{"formula": "Hf2AgIn", "sg": "P4/mmm", "xc": "r²SCAN", "volume per atom [Å3/atom]": 20.3}
{"formula": "D0a NbNi3", "case": "biaxial ε∥ = +0.8%, (010) plane", "xc": "GGA-PBEsol", "volume per atom [Å3/atom]": 12.0, "measured": "unstrained NbNi3 (Pmmn): volume = 12.32 Å³/atom (diffraction)"}
{"formula": "Cu2HgSiSe4", "sg": "I-42m", "case": "biaxial ε∥ = -1.5%, (001) plane", "xc": "HSE", "volume per atom [Å3/atom]": 22.5}
{"formula": "Bi2STeCl2", "sg": "P3m1", "case": "+1% strain applied along the [0001] axis", "xc": "PET-MAD-S 1.6+D3(BJ) (machine-learned potential)", "volume per atom [Å3/atom]": 30.5}
{"formula": "Y3GeTeSe", "sg": "C2", "xc": "GGA-PBEsol", "volume per atom [Å3/atom]": 25.4}
{"formula": "TaV2Ru3Co3Pt3", "sg": "P-1", "xc": "GGA-PBEsol", "volume per atom [Å3/atom]": 13.0}
{"formula": "rock salt indium phosphide", "sg": "Fm-3m", "case": "-1.5% strain applied along the [111] axis", "xc": "PET-OMat-S (machine-learned potential)", "volume per atom [Å3/atom]": 21.1, "measured": "unstrained InP (F-43m): volume = 25.27 Å³/atom (diffraction)"}
{"formula": "Ag3Bi", "sg": "Pmmn", "xc": "r2SCAN-L", "volume per atom [Å3/atom]": 21.1}
{"formula": "CdIn2SiN4", "sg": "I-42m", "xc": "HSE", "volume per atom [Å3/atom]": 13.5}
{"formula": "LiAlS2", "sg": "I-42d", "xc": "r²SCAN", "volume per atom [Å3/atom]": 19.8}
{"formula": "CsMgAgS2", "sg": "Cmme", "case": "biaxial ε∥ = -3%, (010) plane", "xc": "r²SCAN", "volume per atom [Å3/atom]": 26.6}
{"formula": "Hg2Zn4S5Se", "sg": "R3m", "case": "biaxial ε∥ = -1%, (0001) plane", "xc": "HSE", "volume per atom [Å3/atom]": 22.1}
{"formula": "LaGaSe2", "sg": "Pmn2_1", "xc": "GGA-PBEsol", "volume per atom [Å3/atom]": 23.9}
{"formula": "vanadium disulfide (VS2)", "sg": "R-3m", "case": "biaxial ε∥ = +0.8%, (0001) plane", "xc": "HSE06+D3(BJ)", "volume per atom [Å3/atom]": 16.2}
{"formula": "TiV5Sb2", "sg": "P-4m2", "xc": "GGA-PBEsol", "volume per atom [Å3/atom]": 14.9}
{"formula": "Ta4CN", "sg": "P-3m1", "xc": "r2SCAN+SOC", "volume per atom [Å3/atom]": 13.6}
{"formula": "PdSe2", "sg": "P21/c", "case": "at 3 GPa", "xc": "vdW-DF3-opt2", "volume per atom [Å3/atom]": 20.1, "measured": "PdSe2 (Pbca) at ambient pressure: volume = 21.20 Å³/atom (diffraction)"}
{"formula": "Ti2Si3", "sg": "Fdd2", "xc": "r²SCAN", "volume per atom [Å3/atom]": 14.1}
{"formula": "LaRuGe", "sg": "P4/nmm", "xc": "vdW-DF3-opt2", "volume per atom [Å3/atom]": 21.7}
{"formula": "GaAlP2", "sg": "R-3m", "xc": "GGA-PBEsol", "volume per atom [Å3/atom]": 20.6}
{"formula": "BaPtGe3", "sg": "Fmm2", "xc": "HSE", "volume per atom [Å3/atom]": 21.5, "measured": "BaPtGe3 (I4mm): volume = 21.31 Å³/atom (293 K, diffraction)"}
{"formula": "Mg2Al2Te4Se", "sg": "P-3m1", "case": "-0.5% strain applied along the [1-100] axis", "xc": "r2SCAN+rVV10", "volume per atom [Å3/atom]": 28.4}
{"formula": "platinum (Pt)", "case": "+2% strain applied along the [111] axis", "xc": "GFN1-xTB (tight binding)", "volume per atom [Å3/atom]": 17.2, "measured": "unstrained Pt (Fm-3m): volume = 15.08 Å³/atom (diffraction)"}
{"formula": "titanium nitride (TiN)", "case": "biaxial ε∥ = -2%, (111) plane", "xc": "r²SCAN", "volume per atom [Å3/atom]": 9.2, "measured": "unstrained TiN (Fm-3m): volume = 9.49 Å³/atom (diffraction)"}
{"formula": "Y2Se2Te", "sg": "P-3m1", "xc": "r²SCAN", "volume per atom [Å3/atom]": 29.0}
{"formula": "SbInTe3", "sg": "P2_1/m", "xc": "GGA-PBEsol", "volume per atom [Å3/atom]": 31.6}
{"formula": "CdPb2SeTe2", "sg": "I-4m2", "xc": "PET-OMAD-S (machine-learned potential)", "volume per atom [Å3/atom]": 39.5}
{"formula": "Zn2Cd2SeTe3", "sg": "Amm2", "xc": "GGA-PBEsol", "volume per atom [Å3/atom]": 29.4}
{"formula": "CaGe", "sg": "Cmcm", "xc": "LDA", "volume per atom [Å3/atom]": 23.5}
{"formula": "CuAuSn", "sg": "I4/mmm", "case": "+1.5% strain applied along the [110] axis", "xc": "r²SCAN", "volume per atom [Å3/atom]": 18.2}
{"formula": "Hg3ZnSeTe3", "sg": "Cm", "xc": "PET-OMat-S (machine-learned potential)", "volume per atom [Å3/atom]": 33.5}
{"formula": "Ag2InSnSb2", "sg": "R3m", "case": "-1.5% strain applied along the [0001] axis", "xc": "GGA-PBEsol", "volume per atom [Å3/atom]": 24.9}